Computed values

According to GFN1-xTB (tight binding), Si2CGe (R3m) (under +0.5% of biaxial strain in the (0001) plane (on the ordered crystal's own axes)) has a D(E) averaged from about 0.4 eV below to about 0.4 eV above E<sub>F</sub> of 0.177 states/eV per atom. At the r²SCAN+rVV10 level, a two-dimensional structure of TaMoSe<sub>4</sub> (Pmmn, orthorhombic) (2L) shows a D(E) averaged from about 0.2 eV below to about 0.2 eV above E<sub>F</sub> of 0.531 states/eV per atom. At the r²SCAN+rVV10 level, a two-dimensional structure of ordered W<sub>0.5</sub>Mo<sub>0.5</sub>O<sub>3</sub> (Pmc2<sub>1</sub>, orthorhombic) (2L) (remark: doubtful) shows an electron affinity of 8.14 eV. According to GGA-PBEsol, a Pb-on-Al substitution (Pb<sub>Al</sub>) in In<sub>2</sub>AlGaP<sub>2</sub>As<sub>2</sub> (Fmm2, orthorhombic) (substituted fraction x = 1/4) (remark: doubtful) has a substitution energy E<sub>sub</sub> of 1.90 eV. At the GGA-PBEsol level, the (001) face of ε-FeSi (P2<sub>1</sub>3, cubic) (8.8 Å thick film) (remark: doubtful) shows a vacuum work function of 4.65 eV. According to MEAM (force field), the (11-20) face of C<sub>3</sub>Si<sub>5</sub> (R3m, rhombohedral) (4.8 Å thick film) has a surface energy γ of 2.04 J m-2. At the PBE+D3(BJ) level, NbMo<sub>3</sub>S<sub>3</sub>Se<sub>2</sub>Te<sub>3</sub> (Pm, monoclinic) (remark: doubtful) shows a D(E) averaged from about 0.4 eV below to about 0.4 eV above E<sub>F</sub> of 0.295 states/eV per atom. At the GGA-PBE level, the (110) face of Lu<sub>2</sub>Si<sub>2</sub>O<sub>7</sub> (C2/m, monoclinic) (10.6 Å thick film) shows a surface energy γ of 0.96 J m-2. According to PET-OMAD-S (machine-learned potential), a neutral W self-interstitial (W<sub>i</sub>) in WNbS<sub>2</sub>Se<sub>2</sub> (P-6m2, hexagonal) (24-site supercell, all Δμ = 0 relative to the elemental phases) (remark: doubtful: it includes the strain energy of another functional's geometry) has an energy of formation of 1.30 eV. According to PBE+D3(BJ), the (111) face of cuprite-type Ag<sub>2</sub>O (10.9 Å thick film) (remark: doubtful: it includes the strain energy of another functional's geometry) has a surface energy γ of 0.74 J m-2. According to PBE0, tolbachite (CuCl<sub>2</sub>) has a magnetic moment of 0.33 μ_B/atom. At the SevenNet-0 (machine-learned potential) level, Nb<sub>2</sub>CO (P-6m2, hexagonal) shows a wavenumber of the lowest-lying optical phonon at the Brillouin zone centre (negative if imaginary) of 94.75 cm⁻¹. According to GGA-PBEsol, a N-on-C substitution (N<sub>C</sub>) in In<sub>2</sub>CS (P3m1, trigonal) (substituted fraction x = 1/9) has a lattice parameter a of 3.783 angstrom, a lattice parameter c of 6.633 angstrom, a mean distance between the dopant and its 4 nearest neighbours of 2.226 angstrom and a relative variation of the volume per atom of 0.141 %. Experiment gives undoped SiO2 (phase not stated) a band gap of 9.0 eV (indirect). According to HSE06@PBE, a neutral O vacancy in seifertite (SiO2) (Pbcn) (24-atom cell) has a computed widest band gap in the vicinity of the Fermi level of 4.055 eV and a computed HOMO-LUMO gap of 4.055 eV. According to RPBE, the (110) face of Sc<sub>3</sub>InAlN<sub>5</sub> (I4mm, tetragonal) (6.6 Å thick film) has an E<sub>vac</sub> − E<sub>VBM</sub> of 3.42 eV. When HfO2 (phase not stated) is measured, the electron affinity is 2.7 eV. At the HSE06@PBE level, the (010) surface of monoclinic HfO2 (P21/c) (7.7 Å film) shows an electron affinity of 1.56 eV. Experimentally, unstrained Bi2Pd (tetragonal beta phase, I4/mmm) has a = 3.369, c = 12.98 Å (single crystal, X-ray diffraction). According to PBE+D3(BJ), Bi2Pd (I4/mmm) (under -1.2% of biaxial strain in the (001) plane) has a lattice parameter a of 3.334 angstrom and a lattice parameter c of 12.89 angstrom. Measurements on ScAl (Pm-3m) find a = 3.45 Å (CsCl type, 298 K). At the GGA-PBE level, B2 ScAl shows a lattice parameter a of 3.380 angstrom, a calculated density of 3.094 g/cm3, a mean nearest-neighbour (NN) spacing of 2.927 angstrom and an average distance between Al and its 8 nearest neighbours of 2.927 angstrom. According to r²SCAN+D3(BJ), neutral C at an interstitial site (C<sub>i</sub>) in bcc Ba (32-site supercell, all Δμ = 0 relative to the elemental phases) (remark: doubtful: it includes the strain energy of another functional's geometry) has an energy of formation of 1.89 eV. According to LDA, the (010) surface of Si3Ge (Imm2) (12.9 Å film, hydrogen-capped) (remark: doubtful: it includes the strain energy of another functional's geometry) has a surface formation energy with respect to the bulk and H<sub>2</sub> molecules of 0.097 J m-2. According to r²SCAN+rVV10, Sn<sub>2</sub>BiNbO<sub>6</sub> (R3, rhombohedral) has an electron effective mass of 1.06 mₑ. According to GGA-PBE, the (100) face of LaIrGe<sub>3</sub> (I4mm, tetragonal) (4.5 Å thick film) has a D(E) averaged from about 0.2 eV below to about 0.2 eV above E<sub>F</sub> of 0.666 states/eV per atom. According to r²SCAN+rVV10, the (100) face of Bi<sub>2</sub>Se<sub>3</sub> (Pnma, orthorhombic) (11.7 Å thick film) has an E<sub>vac</sub> − E<sub>VBM</sub> of 5.48 eV. According to r²SCAN, a neutral Si-on-Ge antisite in Si2GeSn (P3m1) (36-atom cell) has a D(E) averaged from about 0.4 eV below to about 0.4 eV above E<sub>F</sub> of 0.047 states/eV per atom. According to LDA, the (11-20) surface of Mg4SiGe (R-3m) (9.0 Å film) (remark: doubtful: it includes the strain energy of another functional's geometry) has a surface energy γ of 0.87 J m-2. At the GGA-PBE level, the (11-20) face of Ag<sub>2</sub>CeAs<sub>2</sub> (P-3m1, trigonal) (8.7 Å thick film) (remark: doubtful: the gap is so narrow that the bands may be crossed or inverted) shows a computed energy band gap of 0.11 eV. According to PET-OMat-S (machine-learned potential), LuBiV2O8 (I-4) has a transverse acoustic velocity v<sub>T</sub> in polycrystalline form of 2.756 km s⁻¹ and a Debye temperature (elastic) of 398.1 K. At the GGA-PBE level, Sn<sub>3</sub>SiGe<sub>3</sub>C (R3m, rhombohedral) shows a calculated density of 5.330 g/cm3, a mean nearest-neighbour (NN) spacing of 2.287 angstrom, a lattice parameter a of 8.196 angstrom, a lattice parameter c of 9.866 angstrom, an average distance between Ge and its 4 nearest neighbours of 2.598 angstrom and an average distance between C and its 4 nearest neighbours of 2.242 angstrom. At the GGA-PBEsol level, an Al-on-Ni substitution (Al<sub>Ni</sub>) in HfNiSi<sub>2</sub> (Pmn2<sub>1</sub>, orthorhombic) (Al doping level: 12.5%) shows a D(E) averaged from about 0.4 eV below to about 0.4 eV above E<sub>F</sub> of 0.367 states/eV per atom. Experimentally, NaCl (Fm-3m) has a = 5.64 Å (298 K) and a density of 2.17 g/cm³ (rock salt). At the GGA-PBEsol level, B1 NaCl shows a lattice parameter a of 5.611 angstrom, a calculated density of 2.198 g/cm3, a mean nearest-neighbour (NN) spacing of 2.805 angstrom and an average distance between Na and its 6 nearest neighbours of 2.805 angstrom. At the r²SCAN level, the (11-20) face of CoPdNi (P3m1, trigonal) (7.8 Å thick film) (remark: doubtful: it includes the strain energy of another functional's geometry) shows a surface energy γ of 1.84 J m-2. According to r²SCAN, the (11-20) face of α-Zr (9.6 Å thick film) has a mean nearest-neighbour (NN) spacing of 3.060 angstrom, a vertical distance between the film's topmost and bottommost nuclei of 7.835 angstrom and a shortest nearest-neighbor distance of 3.036 angstrom.